DFT results

When PbIF (P4/nmm) is calculated with r2SCAN+rVV10, the net magnetic moment is 0.00 μB per atom.

We ran DFT (PBEsol) on Cs₄BaU₃O₁₂ (Im3̄) and found that its volume is 17.9 Å³ per atom.

We ran r2SCAN+U on FeVF₆ (R3̄) and found that its volume is 12.5 Å³ per atom.

We ran DFT (PBE) on LaPtBN (P4/nmm) and found that its density is 10.19 g/cm³, its energy above competing phases is 105 meV/atom, its cohesive energy is 6.43 eV/atom and its states at Fermi level is 0.32 per eV per atom.

We ran r2SCAN+rVV10 on thorium monotelluride (Fm3̄m) and found that its formation energy is -1.17 eV per atom.

We ran r2SCAN+U on SrLaCoFeO₆ (R3̄) and found that its density is 6.35 g/cm³ and its energy above competing phases is -3 meV/atom.

When Al₃CrO₆ (Cm) is calculated with r2SCAN+U, the formation energy is -3.12 eV per atom.

We ran r2SCAN+U on Cr₂O₃F (P2₁) and found that its volume is 10.0 Å³ per atom.

We ran DFT (PBE) on Ti₅GeSi₂ (Cmcm) and found that its formation energy is -0.75 eV per atom.

When bismuth sulfide chloride (P2₁/m) is calculated with r2SCAN+rVV10, the volume is 26.5 Å³ per atom. In the lab, BiSCl (Pnma) shows a volume of 25.33 Å³/atom (diffraction).

When K₂LiAs (Cmcm) is calculated with DFT (r2SCAN), the formation energy is -0.59 eV per atom.

When lead(II) hydroxide (P2₁) is calculated with r2SCAN+rVV10, the net magnetic moment is 0.00 μB per atom.